Simulation summary

compound, symmetry, case, observed, method, volume [Å³ per atom]
MnRuRhGa, R3m, at 3 GPa, -, MACE-MPA-0 (machine-learned potential), 13.6
InAl₅P₂As₄, P3m1, under 0.5 GPa, -, r²SCAN, 22.7
CoAu₂Al₂, I4/mmm, -, -, EAM (force field), 15.8
Ca₂AsI, P3m1, -, Ca2AsI (R-3m): volume = 31.10 Å³/atom (diffraction), PET-MAD-S 1.6 (machine-learned potential), 34.4
Fe₅Al₄Ge, P4/mmm, -, -, MACE-MPA-0 (machine-learned potential), 11.7
ruthenium tetraoxide (RuO₄), C2/c, (001)-plane biaxial strain: +2%, -, DFT-LDA, 13.6
Pb₅HgS₆, C2/m, (001)-plane biaxial strain: +1.6%, -, GGA-PBEsol, 25.1
Sr₄Ni₃Sb, Pmm2, -, -, HSE, 28.3
Li3ReH6, Fm-3m, -, -, GGA-PBEsol, 8.7
NiAu₅Ag₂, I4/mmm, -, -, DFT-LDA, 15.6
HfSnPt₂S₈, C2/m, "33% unlike-species pairs, C2/m ordering", -, r²SCAN, 21.9
chalcopyrite BeCN₂, I4̄2d, -, -, GGA-PBEsol, 6.1
CsHg₂InTe₄, I222, -, -, HSE, 43.0
AgHS, Pmc2₁, -, -, PET-OMAD-S+D3(BJ) (machine-learned potential), 15.5
Yb₄SiSe₃, Pmmm, -, -, GGA-PBEsol, 23.5
ZnGa5, Cmmm, -, -, r²SCAN, 17.2